ErBi2O4Cl (P4/mmm): theory against experiment

Lattice constant c. Experiment gives 8.877 Å (diffraction). Calculations give 8.851 Å with DFT-PBEsol.

Lattice constant a. Measurements give 3.841 Å (diffraction). Calculations give 3.829 Å with DFT-PBEsol.

Volume. In the lab it is 16.37 Å³/atom (diffraction). Calculations give 16.22 Å³/atom with DFT-PBEsol, 16.5 Å³/atom with hybrid DFT (HSE06), 17.06 Å³/atom with DFT-PBE, 17.09 Å³/atom with MACE-MPA-0 (machine-learned potential), 16.5 Å³/atom with DFT (r2SCAN) and 16.25 Å³/atom with r2SCAN+rVV10.